First-principles data

[MACE-MPA-0 (machine-learned potential)] Nb4W3Mo2 (P-3m1): mean atomic volume = 16.9 Å³ per atom
[BEEF-vdW] In2SbGaAlAs5 (Cm, No. 8), +4.5% axial strain in the [001] direction: mean atomic volume = 28.6 Å³ per atom
[optB88-vdW] Ag2AlBS4 (I-4, No. 82), (001) plane strained biaxially by -0.75%: mean atomic volume = 19.2 Å³ per atom
[DFT-r2SCAN] YBiV2O8 (I-4m2, No. 119): mean atomic volume = 13.8 Å³ per atom
[r²SCAN+rVV10] HfZrPtTe5S (Cm, No. 8): mean atomic volume = 28.4 Å³ per atom
[rVV10] NbWSSe3 (P3m1, No. 156), P = 8 GPa: mean atomic volume = 19.1 Å³ per atom
[MACE-MPA-0 (machine-learned potential)] IrPS (P213, No. 198): mean atomic volume = 15.6 Å³ per atom
[DFT-PBEsol] Ce4Mn4SiGe3 (I4mm, No. 107): mean atomic volume = 18.4 Å³ per atom
[PET-OMAD-S (machine-learned potential)] Cs2PbBr3I (I4mm, No. 107): mean atomic volume = 45.0 Å³ per atom
[optB88-vdW] Sn2Ge3 (Imm2, No. 44): mean atomic volume = 29.5 Å³ per atom
[PET-OMat-S (machine-learned potential)] Al3InPAs3 (Cm): mean atomic volume = 19.3 Å³ per atom
[HSE12] NaCuSe (P63/mmc): mean atomic volume = 20.3 Å³ per atom; vs experiment: NaCuSe (P4/nmm): volume 19.11 Å³/atom (diffraction)
[optB88-vdW] HfNb2Mo (P4/mmm, No. 123): mean atomic volume = 18.3 Å³ per atom
[AM05] HfCo2Ga (Fm-3m, No. 225): mean atomic volume = 13.0 Å³ per atom
[DFT (LDA)] W3N2 (R-3m): mean atomic volume = 11.1 Å³ per atom
[GFN1-xTB (tight binding)] PbGe2Si5 (R3m, No. 160): mean atomic volume = 24.7 Å³ per atom